Computed values

Task: estimate the PBEsol result for Ta<sub>2</sub>TiO<sub>6</sub> (001) [P4<sub>2</sub>/mnm] (d<sub>slab</sub> = 8.9 Å).
Answer: E<sub>vac</sub> − E<sub>CBM</sub> 3.8 eV

Experimentally, undoped Zn0.5Mg0.5Ga2O4 (alloy, spinel, Fd-3m) has an optical gap of 4.75 eV (single crystal, optical absorption).
Task: estimate the HSE06 result for a neutral Ga vacancy (4-fold site) in MgZnGa4O8 [C2/m] (28-atom cell) (remark: doubtful: the result may owe much to the strain of another method's geometry).
Answer: calculated widest DOS gap near the Fermi level E<sub>F</sub> 1.312 eV and calculated HOMO-LUMO energy gap ΔE<sub>HL</sub> 0.326 eV

Q: What does r2SCAN give for VPd6In [P4/mmm]?
A: The cell parameter a is 3.933 Å and the cell length c is 7.905 Å.

Q: What does r²SCAN+rVV10 give for the (001) surface of SrOsO3 [C2/m] (12.3 Å film)?
A: The ionization energy is 4.3 eV.

In the lab, Cs2TaCl6 (Fm-3m) shows a volume of 30.10 Å³/atom (200 K, diffraction).
Q: What does r2SCAN give for Cs2TaCl6 [P-3m1]?
A: The cell volume per atom is 30 Å³/atom.

Q: What does HSE06 give for GeAl<sub>2</sub>O<sub>4</sub> [Ama2]?
A: The calculated widest DOS gap near the Fermi level E<sub>F</sub> is 5.295 eV and the calculated HOMO-LUMO energy gap ΔE<sub>HL</sub> is 5.295 eV.

Q: What does LDA give for YNiAl<sub>4</sub>Ge<sub>2</sub> [R-3m]?
A: The mean density of states in a window of roughly ±0.2 eV centred on E<sub>F</sub> is 0.209 states/eV per atom.

Task: estimate the HSE06 result for Bi2Ge2O7 [C2/m].
Answer: calculated widest DOS gap near the Fermi level E<sub>F</sub> 3.148 eV and calculated HOMO-LUMO energy gap ΔE<sub>HL</sub> 3.148 eV

Q: What does PBEsol give for Au<sub>6</sub>Ag<sub>5</sub>Cu [Immm]?
A: The mean density of states in a window of roughly ±0.4 eV centred on E<sub>F</sub> is 0.266 states/eV per atom.

Task: estimate the PBEsol result for La<sub>2</sub>Rh<sub>2</sub>In [Cmce].
Answer: ΔE<sub>f</sub> -0.7 eV per atom

Q: What does LDA give for ordered HfTe<sub>0.5</sub>Se<sub>0.5</sub> [Pc] (remark: doubtful: it includes the strain energy of another functional's geometry)?
A: The alloy formation enthalpy from the I41md parent compounds HfSe and HfTe is 61.58 meV per atom.

Q: What does HSE06 give for iron substituting for nickel in Hf<sub>3</sub>NiSi<sub>3</sub> [C2/m] (site fraction 1/6) (remark: doubtful: it includes the strain energy of another functional's geometry)?
A: The ΔE<sub>sub</sub> is 1.9 eV.

Task: estimate the PBEsol result for a (100) surface slab of Sr<sub>4</sub>Sb<sub>2</sub>N (~10 Å thick, indexed on the ordered crystal's axes, outermost Sb replaced by Bi).
Answer: mean nearest-neighbour distance 2.797 Å, thickness excluding van der Waals radii 7.989 Å and nearest-neighbour separation between a substitutional atom and the host film 3.359 Å

Task: estimate the r2SCAN result for bismuth substituting for antimony (9-fold site) in Ti<sub>2</sub>SiSb<sub>3</sub> [P-4m2] (site fraction 1/12).
Answer: cell parameter a 3.810 Å, cell length c 8.268 Å, avg. dopant–NN distance (9 neighbors) 3.120 Å and per-atom volume change ΔV/V<sub>0</sub> 0.790 %

Task: estimate the HSE06 result for Ta<sub>2</sub>WTiC<sub>4</sub> (100) [I-4m2] (d<sub>slab</sub> = 6.6 Å).
Answer: vacuum work function 3.5 eV

Task: estimate the r2SCAN result for a neutral vacancy on the palladium sublattice in FeCo<sub>2</sub>PdNi<sub>4</sub> [P-4m2] (32 atoms per supercell).
Answer: average nearest-neighbor outward relaxation at the defect site -0.077 Å and largest host-atom relaxation distance 0.104 Å

Task: estimate the r²SCAN+SOC result for vanadium substituting for iridium in A15 Nb<sub>3</sub>Ir (site fraction 1/8).
Answer: mean density of states in a window of roughly ±0.4 eV centred on E<sub>F</sub> 0.691 states/eV per atom

Task: estimate the Stillinger-Weber (force field) result for ordered Hg<sub>0.6</sub>Zn<sub>0.4</sub>Te [I-4m2].
Answer: min. optical phonon freq. at Γ (imag. as negative) 29.54 cm⁻¹

Task: estimate the GAM result for CaCu3Si3GeO12 [R-3].
Answer: ΔE<sub>f</sub> -1.5 eV per atom

Q: What does WC give for the (010) surface of BaMg2S3 [Immm] (12.9 Å film)?
A: The E<sub>vac</sub> − E<sub>CBM</sub> is 2.7 eV.

Q: What does r2SCAN give for sulfur substituting for silicon (11-fold site) in Fe<sub>3</sub>Al<sub>2</sub>Si<sub>3</sub> [P-1] (site fraction 1/12)?
A: The net μ<sub>spin</sub> per cell is 2 Bohr magnetons and the largest local magnetic moment (spin contribution) is 0.801 Bohr magnetons.

Q: What does TASK give for iridium substituting for cobalt (site 2 of 3) in Ti<sub>2</sub>Co<sub>3</sub>Ni<sub>4</sub>Al<sub>5</sub> [P4mm] (16.7% Ir doping)?
A: The mean density of states in a window of roughly ±0.4 eV centred on E<sub>F</sub> is 0.581 states/eV per atom.

Task: estimate the HLE16 result for RbGeVCl<sub>6</sub> (11-20) [P312] (d<sub>slab</sub> = 13.0 Å).
Answer: E<sub>vac</sub> − E<sub>CBM</sub> 7.3 eV

Q: What does r2SCAN give for silver substituting for copper in SrCu<sub>2</sub>O<sub>2</sub> [I4<sub>1</sub>/amd] (site fraction 1/12)?
A: The cell parameter a is 5.473 Å, the cell length c is 9.863 Å, the avg. dopant–NN distance (2 neighbors) is 2.091 Å and the per-atom volume change ΔV/V<sub>0</sub> is 1.189 %.

Task: estimate the SevenNet-l3i5+D3(BJ) (machine-learned potential) result for Bi substituting for Sn (site 2 of 4) in Sn4GeS4Se6 [P3m1] (1 in 12).
Answer: ΔE<sub>sub</sub> 0.6 eV

Q: What does r2SCAN give for the (100) surface of SnGe2 [C2/m] (6.3 Å film, hydrogen-capped)?
A: The calculated energy gap is 1.0 eV.

Q: What does r2SCAN give for a neutral vacancy on the cobalt sublattice (next to 6 Co) in TiTa<sub>3</sub>Co<sub>7</sub>Cu [P3m1] (36-atom supercell, referenced to the pure elements) (remark: doubtful)?
A: The formation energy E<sub>f</sub> is 2.2 eV.

Task: estimate the r2SCAN result for copper substituting for rhodium in Sr<sub>2</sub>Rh<sub>2</sub>Ga<sub>3</sub> [C2/m] (site fraction 1/8) (remark: doubtful: the cells may differ in a second way, such as a distortion that only some of them made, so their differences needn't come from the stated change).
Answer: mean density of states in a window of roughly ±0.4 eV centred on E<sub>F</sub> 0.406 states/eV per atom

Q: What does r2SCAN give for Cd<sub>4</sub>FeOTeSe<sub>3</sub> [P1]?
A: The net magnetization is 0.4 μB per atom.

Measurements on Cu2SO5 (C2/m) find a = 9.37, b = 6.319, c = 7.639 Å (on the paper's own axes).
Task: estimate the r2SCAN result for dolerophanite (Cu<sub>2</sub>SO<sub>5</sub>).
Answer: cell parameter a 9.363 Å, lattice parameter b 6.277 Å, cell length c 7.671 Å and ∠(a, c) of the conventional cell 122.4 °

Task: estimate the HSE06 result for a neutral vacancy on the titanium sublattice (site 4 of 4) in ZrTi<sub>4</sub>VN<sub>6</sub> [P1] (36 atoms per supercell).
Answer: mean density of states in a window of roughly ±0.4 eV centred on E<sub>F</sub> 0.227 states/eV per atom

Task: estimate the PBEsol result for a neutral native titanium interstitial in ZrTi<sub>2</sub>GeO<sub>8</sub> [Cm] (36-atom supercell, referenced to the pure elements).
Answer: formation energy E<sub>f</sub> 0.4 eV